First-principles data

Formula	Symmetry	System	Method	Remark	Result	measured
tetragonal Ba1 Cr1 O4	I41/a, No. 88	at a pressure of 2.5 GPa	mTASK	-	calculated band gap 3.44 eV	Ba1 Cr1 O4 (Pnma) at ambient pressure: band gap 2.63 eV (powder, UV-visible diffuse reflectance)
Ba2IrO4	P2/m	-	SevenNet-0 (machine-learned potential)	-	G_H 25.47 GPa; Young's modulus (Voigt–Reuss–Hill average) 67.89 GPa; Hill-averaged Poisson ratio 0.333; longitudinal wave speed c_L in a polycrystal 4.008 km s⁻¹; polycrystalline shear wave velocity 2.007 km s⁻¹; Θ_D (elastic) 247.3 K	-
triclinic C2 F6 Hg2 O6 S2	P-1, No. 2	at a pressure of 1.5 GPa	rVV10	doubtful	m_e* 5.89 mₑ	-
CdAl2GeO6	P-3m1	-	r²SCAN+D3(BJ)	-	enthalpy of formation -2.27 eV atom⁻¹	-
monoclinic Ca2 O10 Sb2 U1	C2/m, No. 12	-	r2SCAN meta-GGA	doubtful	direction-averaged hole mass m_h (harmonic mean) 2.182 mₑ	-
Zr2NiGeSi	C2/m	-1.2% biaxial strain in the (001) plane	HSE06 hybrid DFT	-	calculated band gap 0.00 eV	-
tetragonal Au1 Y2 Zn3	P4mm, No. 99	-	r2SCAN meta-GGA	without LO-TO splitting	maximum zone-center phonon frequency (no LO-TO splitting) 167 1/cm	-
tetragonal Cu4 Ni4 Ru1	I4/mmm, No. 139	-	DFT (PBEsol)	-	cell volume per atom 11.2 A^3/atom	-